Calculated properties

When ZnZrF6 (P-31c) is calculated with DD-RSH-CAM, the calculated band gap is 12.79 eV.

We ran DFT-HSE06 on ilmenite magnesium titanate (-3% uniaxial strain along [0001]) and found that its calculated band gap is 5.32 eV. Experimentally, unstrained MgTiO3 (R-3) has a band gap of 3.7 eV (298 K).

We ran HSEsol on trigonal MoCr₂S₂Se₄ (P3m1) and found that its calculated band gap is 1.08 eV.

We ran AM05 on tetragonal intermetallic TiMo₈ (I4/mmm) and found that its calculated band gap is 0.00 eV.

We ran DFT (LDA) on orthorhombic intermetallic TiSn₂ (Fddd) and found that its calculated band gap is 0.00 eV.

When scheelite-type LuVO4 (I41/a) (+2.25% shear strain between [001] and [100]) is calculated with B3LYP, the calculated band gap is 4.38 eV. In experiments on unstrained LuVO4 (I41/amd), the band gap is 3.76 eV (optical absorption).

We ran B1WC on rhombohedral SiBiTe₃ (R3̄) and found that its calculated band gap is 1.44 eV. When SiBiTe3 (R-3) is measured, the band gap is 0.25 eV (infrared absorption edge).

When orthorhombic Sn₃N₄ (tin nitride) (Pnma) is calculated with DFT-r2SCAN, the calculated band gap is 0.71 eV. In experiments on Sn3N4 (γ, spinel, Fd-3m), the band gap is 1.6 eV (direct, approximate).

When monoclinic tin cadmium mercury telluride Sn₂CdHgTe₄ (P2/m) is calculated with DFT-PBEsol, the calculated band gap is 0.00 eV.

We ran SCAN on tetragonal SiGe₃ (P4̄m2) and found that its calculated band gap is 0.46 eV.

We ran DFT-PBEsol on BiSF (P4/nmm) (on the lattice of YSF) and found that its calculated band gap is 1.41 eV.

When La2OsRhSi4 (Amm2) is calculated with PBEsol+DMFT, the calculated band gap is 0.00 eV.

We ran WC on cubic Ba₂NaO₆Cl (Fm3̄m) and found that its calculated band gap is 0.92 eV.

When HfTaSnTe6 (P3m1) is calculated with SCAN, the calculated band gap is 0.00 eV.

When orthorhombic titanium tin oxide TiSn₃O₈ (Immm) (-1% biaxial strain in the (001) plane) is calculated with DFT-HSE06, the calculated band gap is 3.95 eV.

We ran GW (G0W0 from HSE06) on monoclinic CuNCO (P2₁/m) (+1.5% biaxial strain in the (001) plane) and found that its calculated band gap is 5.29 eV.

When Ag3Sn (P63/mmc) (+0.8% biaxial strain in the (10-10) plane) is calculated with DFT-r2SCAN, the calculated band gap is 0.00 eV. In experiments on unstrained Ag3Sn (Pmmn), the band gap is 0 eV (a metal, no gap).

When Sr6SnSiNF (F-43m) is calculated with DFT-PBEsol, the calculated band gap is 0.00 eV.

We ran r2SCAN+D3(BJ) on trigonal Sn₃S₂Se₂Te₂ (P3m1) (P3m1 order with 33% unlike pairs) and found that its calculated band gap is 0.00 eV.

When orthorhombic hafnium zirconium ruthenium germanide HfZr₂Ru₄Ge₄ (Immm) is calculated with HISS, the calculated band gap is 0.00 eV.

We ran DFT-HSE06 on CdSbS2Cl (C2/m) and found that its calculated band gap is 2.34 eV.

We ran TASK on rhombohedral La₂Te₂S (R3̄m) (-1.5% biaxial strain in the (0001) plane) and found that its calculated band gap is 1.88 eV.

We ran DD-RSH-CAM on rhombohedral CS₁₄ (R3̄m) and found that its calculated band gap is 4.71 eV.

When monoclinic manganese iridium oxide MnIrO₄ (P2/m) (-2% biaxial strain in the (100) plane) is calculated with rVV10, the calculated band gap is 0.00 eV.